DFT results

At the PBE level, ordered Ga0.5Al0.5P (R3m) shows a shear modulus (Hill average) of 48.92 GPa, a Young's modulus (Hill average) of 121.9 GPa, an elastic constant C11 of 153.8 GPa, an elastic constant C12 of 47.60 GPa, an elastic constant C13 of 38.19 GPa and an elastic constant C33 of 162.9 GPa.
At the MACE-MPA-0 (machine-learned potential) level, CeTiS2 (R-3m) shows a shear modulus (Hill average) of 41.92 GPa, a Young's modulus (Hill average) of 107.3 GPa, an elastic constant C11 of 117.0 GPa, an elastic constant C12 of 43.12 GPa, an elastic constant C13 of 72.58 GPa and an elastic constant C33 of 134.8 GPa.
At the MACE-MPA-0 (machine-learned potential) level, NaLiZrMoO6 (R3) shows a shear modulus (Hill average) of 50.31 GPa, a Young's modulus (Hill average) of 128.2 GPa, an elastic constant C11 of 165.7 GPa, an elastic constant C12 of 56.51 GPa, an elastic constant C13 of 58.40 GPa and an elastic constant C33 of 174.1 GPa.
At the PET-MAD-S 1.6+D3(BJ) (machine-learned potential) level, ordered Ta0.5Nb0.5As0.5P0.5 (Pc) shows a shear modulus (Hill average) of 103.3 GPa, a Young's modulus (Hill average) of 257.8 GPa and a Poisson's ratio (Hill average) of 0.248.
At the PET-OMat-S (machine-learned potential) level, Pt4Bi5P3 (R3) shows a shear modulus (Hill average) of 36.52 GPa, a Young's modulus (Hill average) of 98.01 GPa, a highest zone-centre vibration of the computed cell of 288.3 cm⁻¹, an energy of mixing from PtP2 and PtBi2 in the Pa-3 structure of 130.4 meV/atom, a Poisson's ratio (Hill average) of 0.342 and a longitudinal speed of sound in a polycrystal of 3.567 km/s.
At the PBEsol level, ordered Cd0.25Hg0.75S (P-43m) (remark: doubtful) shows a shear modulus (Hill average) of 13.87 GPa, a Young's modulus (Hill average) of 38.67 GPa, a Poisson's ratio (Hill average) of 0.394, a longitudinal speed of sound in a polycrystal of 3.387 km/s, a transverse speed of sound in a polycrystal of 1.418 km/s and an elastic Debye temperature of 162.6 K.
At the PET-MAD-S 1.6+D3(BJ) (machine-learned potential) level, InSbSeTe2 (R3m) shows a shear modulus (Hill average) of 6.36 GPa, a Young's modulus (Hill average) of 17.83 GPa, an elastic constant C11 of 59.27 GPa, an elastic constant C12 of 39.25 GPa, an elastic constant C13 of 16.93 GPa and an elastic constant C33 of 33.00 GPa.
According to PET-MAD-S 1.6 (machine-learned potential), Ba2SrSc2S6 (I4mm) has a shear modulus (Hill average) of 23.39 GPa, a Young's modulus (Hill average) of 60.98 GPa and a highest zone-centre vibration of the computed cell of 434.3 cm⁻¹.
At the PBEsol level, SnSi2Ge3 (Imm2) shows a shear modulus (Hill average) of 47.27 GPa and a Young's modulus (Hill average) of 115.8 GPa.
At the MACE-MPA-0 (machine-learned potential) level, ordered In0.4Al0.6As0.8P0.2 (Imm2) shows a shear modulus (Hill average) of 29.83 GPa, a Young's modulus (Hill average) of 78.20 GPa, a highest zone-centre vibration of the computed cell of 394.8 cm⁻¹, an energy of mixing from In2Al3P5 and In2Al3As5 in the Imm2 structure of 0.046 meV/atom, a Poisson's ratio (Hill average) of 0.311 and a Vickers hardness (empirical estimate) of 4.504 GPa.
At the PET-MAD-S 1.6+D3(BJ) (machine-learned potential) level, KRb5F6 (C2/m) shows a shear modulus (Hill average) of 15.20 GPa, a Young's modulus (Hill average) of 39.67 GPa, a highest zone-centre vibration of the computed cell of 258.0 cm⁻¹, an energy of mixing from KF and RbF in the Fm-3m structure of 3.376 meV/atom, a Poisson's ratio (Hill average) of 0.305 and a longitudinal speed of sound in a polycrystal of 3.788 km/s.
According to PBE+D3(BJ), ordered BeBr0.5Cl1.5 (Cm) has a shear modulus (Hill average) of 6.69 GPa, a Young's modulus (Hill average) of 16.67 GPa, a highest zone-centre vibration of the computed cell of 668.0 cm⁻¹, an energy of mixing from BeCl2 and BeBr2 in the Ibam structure of 2.191 meV/atom and a Poisson's ratio (Hill average) of 0.246.
At the MACE-MPA-0 (machine-learned potential) level, ordered Cd0.5Mg0.25Zn0.25SnO3 (R3) shows a shear modulus (Hill average) of 45.93 GPa, a Young's modulus (Hill average) of 123.6 GPa, an elastic constant C11 of 253.9 GPa, an elastic constant C12 of 123.8 GPa, an elastic constant C13 of 77.43 GPa and an elastic constant C33 of 175.2 GPa.
According to PET-OMat-S+D3(BJ) (machine-learned potential), BiSb3Se2Te4 (Cm) has a shear modulus (Hill average) of 16.26 GPa, a Young's modulus (Hill average) of 40.62 GPa and a Poisson's ratio (Hill average) of 0.249.
According to PBE, ordered InP0.6As0.4 (I-4m2) has a shear modulus (Hill average) of 28.41 GPa, a Young's modulus (Hill average) of 72.71 GPa, an elastic constant C11 of 99.07 GPa, an elastic constant C12 of 23.89 GPa, an elastic constant C13 of 42.36 GPa and an elastic constant C33 of 79.31 GPa.
According to SevenNet-0+D3(BJ) (machine-learned potential), ordered BiSbSe0.5Te2.5 (C2/m) has a shear modulus (Hill average) of 11.46 GPa, a Young's modulus (Hill average) of 31.34 GPa and a Poisson's ratio (Hill average) of 0.367.
At the r2SCAN level, alpha-cristobalite SiO2 (P4_12_12) shows a shear modulus (Hill average) of 42.46 GPa, a Young's modulus (Hill average) of 64.60 GPa, an elastic constant C11 of 57.35 GPa, an elastic constant C12 of 4.62 GPa, an elastic constant C13 of -9.11 GPa and an elastic constant C33 of 46.69 GPa. Experiment gives it a shear modulus of 39.1 GPa (α-cristobalite, 298 K, isotropic average), a Young's modulus of 65 GPa (low cristobalite, 296 K), a C11 of 59.4 GPa (Brillouin scattering), a C12 of 3.8 GPa (Brillouin scattering), a C13 of -4.4 GPa (Brillouin scattering) and a C33 of 42.4 GPa (Brillouin scattering).
At the PET-OMat-S (machine-learned potential) level, Ni2GeSi (P21/m) shows a shear modulus (Hill average) of 55.49 GPa, a Young's modulus (Hill average) of 147.7 GPa, a Poisson's ratio (Hill average) of 0.331, a longitudinal speed of sound in a polycrystal of 5.594 km/s, a transverse speed of sound in a polycrystal of 2.811 km/s and an elastic Debye temperature of 400.3 K.
According to PET-OMat-S (machine-learned potential), ordered Cd0.4Zn0.6S0.8Se0.2 (R3m) has a shear modulus (Hill average) of 24.39 GPa, a Young's modulus (Hill average) of 64.20 GPa, an elastic constant C11 of 89.72 GPa, an elastic constant C12 of 43.76 GPa, an elastic constant C13 of 36.59 GPa and an elastic constant C33 of 112.0 GPa.
According to PET-OMat-S (machine-learned potential), PbSn4SeTe4 (I4/mmm) has a shear modulus (Hill average) of 19.68 GPa, a Young's modulus (Hill average) of 50.70 GPa, an elastic constant C11 of 66.54 GPa, an elastic constant C12 of 44.91 GPa, an elastic constant C13 of 8.41 GPa and an elastic constant C33 of 102.2 GPa.
According to PET-OMAD-S (machine-learned potential), AlSb has a shear modulus (Hill average) of 29.35 GPa, a Young's modulus (Hill average) of 73.01 GPa, an elastic constant C11 of 74.40 GPa, an elastic constant C12 of 34.00 GPa, an elastic constant C44 of 37.71 GPa and a Poisson's ratio (Hill average) of 0.244. Experiment gives AlSb (F-43m) a shear modulus of 32.5 GPa (isotropic average), a Young's modulus of 83 GPa (polycrystal, 298 K), a C11 of 87.69 GPa (single crystal, 298 K), a C12 of 43.4 GPa, a C44 of 41.55 GPa (sphalerite, 300 K, ultrasonic wave propagation) and a Poisson's ratio of 0.26 (polycrystal, 298 K).
At the PET-OMat-S (machine-learned potential) level, RuPtCu2Al4 (Cmm2) shows a shear modulus (Hill average) of 80.87 GPa, a Young's modulus (Hill average) of 207.5 GPa and a Poisson's ratio (Hill average) of 0.283.
According to MACE-MPA-0 (machine-learned potential), LaSiGeTaO8 (I-4m2) has a shear modulus (Hill average) of 45.88 GPa, a Young's modulus (Hill average) of 125.7 GPa, an elastic constant C11 of 262.0 GPa, an elastic constant C12 of 56.77 GPa, an elastic constant C13 of 113.0 GPa and an elastic constant C33 of 437.9 GPa.
At the vdW-DF level, ZnCdO2 (P-4m2) shows a shear modulus (Hill average) of 31.01 GPa, a Young's modulus (Hill average) of 85.16 GPa, a Poisson's ratio (Hill average) of 0.373, a longitudinal speed of sound in a polycrystal of 5.162 km/s, a transverse speed of sound in a polycrystal of 2.322 km/s and an elastic Debye temperature of 315.2 K.
According to PBE+D3(BJ), K2NiF4-type Cs2CdCl4 has a shear modulus (Hill average) of 8.21 GPa, a Young's modulus (Hill average) of 21.94 GPa, an elastic constant C11 of 43.82 GPa, an elastic constant C12 of 8.87 GPa, an elastic constant C13 of 13.61 GPa and an elastic constant C33 of 42.37 GPa.
At the SevenNet-0 (machine-learned potential) level, Lu5Sc3Te (P-62m) shows a shear modulus (Hill average) of 13.45 GPa, a Young's modulus (Hill average) of 37.39 GPa, an elastic constant C11 of 82.00 GPa, an elastic constant C12 of 54.21 GPa, an elastic constant C13 of 40.38 GPa and an elastic constant C33 of 78.86 GPa.
According to PBEsol, LaGe2TaO8 (I-4m2) has a shear modulus (Hill average) of 65.45 GPa, a Young's modulus (Hill average) of 175.2 GPa, an elastic constant C11 of 319.3 GPa, an elastic constant C12 of 58.95 GPa, an elastic constant C13 of 123.0 GPa and an elastic constant C33 of 413.2 GPa.
At the SevenNet-0 (machine-learned potential) level, Hf2TiCN2 (P3m1) shows a shear modulus (Hill average) of 117.3 GPa, a Young's modulus (Hill average) of 304.2 GPa, an elastic constant C11 of 396.2 GPa, an elastic constant C12 of 168.2 GPa, an elastic constant C13 of 182.6 GPa and an elastic constant C33 of 377.9 GPa.
According to PET-MAD-S 1.6+D3(BJ) (machine-learned potential), Pb3SiGe2C6 (P31m) has a shear modulus (Hill average) of 82.34 GPa, a Young's modulus (Hill average) of 202.6 GPa, a highest zone-centre vibration of the computed cell of 778.8 cm⁻¹ and an energy of mixing from PbSiC2 and PbGeC2 in the P3m1 structure of -4.263 meV/atom.
According to MACE-MPA-0 (machine-learned potential), MnFePdPt5 (Amm2) has a shear modulus (Hill average) of 88.18 GPa, a Young's modulus (Hill average) of 234.0 GPa and a highest zone-centre vibration of the computed cell of 204.1 cm⁻¹.
At the PET-OMat-S+D3(BJ) (machine-learned potential) level, Sb2Te3 (Pnma) shows a shear modulus (Hill average) of 9.99 GPa, a Young's modulus (Hill average) of 26.80 GPa and a Poisson's ratio (Hill average) of 0.341. Experimentally, Sb2Te3 (R-3m) has a shear modulus of 18 GPa (polycrystal, 300 K, resonant ultrasound) and a Young's modulus of 45 GPa (polycrystal, 300 K, resonant ultrasound).
At the PET-OMAD-S (machine-learned potential) level, ordered Mo0.5W0.5O3 (Amm2) shows a shear modulus (Hill average) of 58.08 GPa, a Young's modulus (Hill average) of 152.5 GPa, a Poisson's ratio (Hill average) of 0.313, a longitudinal speed of sound in a polycrystal of 6.185 km/s, a transverse speed of sound in a polycrystal of 3.229 km/s and an elastic Debye temperature of 446.2 K.